According to GGA-PBE, RuCoIrSi6 in I4mm has an enthalpy of formation of -0.40 eV per atom.
According to PET-OMat-S (machine-learned potential), PdPt2Co2Fe5 in P4/mmm, #123 has an atomic volume of 13.0 Å^3/atom.
According to GGA-PBEsol, Mg2GeZnO4 in P4mm, #99 has a D_calc of 4.644 g/cm^3, a nearest-neighbor distance averaged over all atoms of 2.080 Å, a unit-cell edge length a of 2.977 Å, a cell length c of 10.11 Å and a mean bond length between the Ge site and its 6 nearest neighbours of 2.332 Å.
According to PET-OMat-S (machine-learned potential), a 2D form of SnTiS2Se2 has an enthalpy of formation of -0.73 eV per atom.
At the WC level, NaCl-type BiLu (+0.8% uniaxial strain along [111]) (remark: without LO-TO splitting) shows an ω_max(Γ) of 121 cm-1.
According to PBE0@PBE, NbTaLi2O6 in Amm2, #38 (at 10 GPa) has a calculated direct band gap of 6.101 eV.
According to PW91+U, FeNaO2 in C2/m, #12 (+2.4% biaxial strain in the (100) plane) has a magnetic moment per atom of 0.00 μ_B/atom. Measurements on unstrained FeNaO2 (R-3m) find a saturation moment per atom of 1.25 μB (in a saturating field, pulsed-field magnetization to 25 T).
At the GGA-PBEsol level, AlGa4SbAs4 in R3m, #160 shows a D_calc of 5.051 g/cm^3, a nearest-neighbor distance averaged over all atoms of 2.469 Å, a unit-cell edge length a of 4.074 Å, a cell length c of 49.91 Å and a mean bond length between the Sb site and its 4 nearest neighbours of 2.581 Å.
At the HSE06@PBE level, InAl2N3 in Cc (-0.75% biaxial strain in the (001) plane) shows a calculated direct band gap of 3.318 eV.
According to GGA-PBEsol, Pt in Fm-3m has a bulk modulus K of 284 GPa. Experiment gives it a bulk modulus of 278.3 GPa (fcc).
According to RPBE, Ag2KCs3Sb2 in Pm, #6 (remark: doubtful) has a hole eff. mass (directional harmonic avg.) of 1.963 m0.
According to HSE06@PBE, Na3PS4 in I-43m, #217 (+1.5% uniaxial strain along [111]) has a calculated band-gap energy of 3.31 eV. Experiment gives unstrained Na3PS4 (P-421c) a band gap of 4.05 eV (powder, UV-vis diffuse reflectance).
At the GGA-PBEsol level, SnSiO4 in P21/c, #14 (+2% uniaxial strain along [100]) shows a unit-cell edge length a of 5.383 Å, a unit cell dimension b of 4.510 Å, a cell length c of 5.312 Å, a D_calc of 5.870 g/cm^3, a nearest-neighbor distance averaged over all atoms of 1.825 Å and a shortest bond length from Si to its first coordination sphere of 1.753 Å.
According to DFT-LDA, BiNaS2 in P4/mmm, #123 has an atomic volume of 22.0 Å^3/atom.
According to GGA-PBEsol, Sn3Ge3P5N3 in P-6 has an enthalpy of formation of 0.36 eV per atom.
According to GGA-PBE, α-Si3N4 (+1% biaxial strain in the (0001) plane) has an atomic volume of 10.8 Å^3/atom. When unstrained Si3N4 (P31c) is measured, the volume is 10.49 Å³/atom (diffraction).
At the PBEsol+D3 level, a 2D form of Mg2CaI6 shows an EA of 2.74 eV.
According to GGA-PBE, Pd5PtFe6 in P4/mmm, #123 (-1.6% uniaxial strain along [100]) has a magnetic moment per atom of 1.62 μ_B/atom.
At the r²SCAN level, Nb2ZrN3 in Immm, #71 (-1.2% biaxial strain in the (100) plane) shows a density of states within about 0.2 eV of the Fermi energy of 0.372 states/eV per atom.
At the GGA-PBE level, BP in P-6m2, #187 shows a D_calc of 3.332 g/cm^3, a nearest-neighbor distance averaged over all atoms of 2.186 Å, a unit-cell edge length a of 3.013 Å, a cell length c of 2.649 Å and a shortest B nearest-neighbor distance of 2.186 Å. Measurements on BP (cubic, F-43m) find a density of 2.97 g/cm³ (theoretical density).
At the SevenNet-l3i5+D3(BJ) (machine-learned potential) level, In2SeS in R3m, #160 (remark: without LO-TO splitting) shows an ω_max(Γ) of 263 cm-1.
At the MACE-MPA-0 (machine-learned potential) level, HfTiPb2O6 in Amm2, #38 shows an atomic volume of 13.9 Å^3/atom.
At the GGA-PBEsol level, Ta2W2MoN5 in P3m1 (+2.4% biaxial strain in the (0001) plane, other dimensions held) (remark: doubtful: the k-mesh, or the interpolation on it, may be too coarse) shows a density of states within about 0.2 eV of the Fermi energy of 0.419 states/eV per atom.
At the DFT-LDA level, InScN2 in P4/mmm, #123 (remark: doubtful) shows a relative permittivity ε_r (electronic contribution, averaged over directions) of 10.93.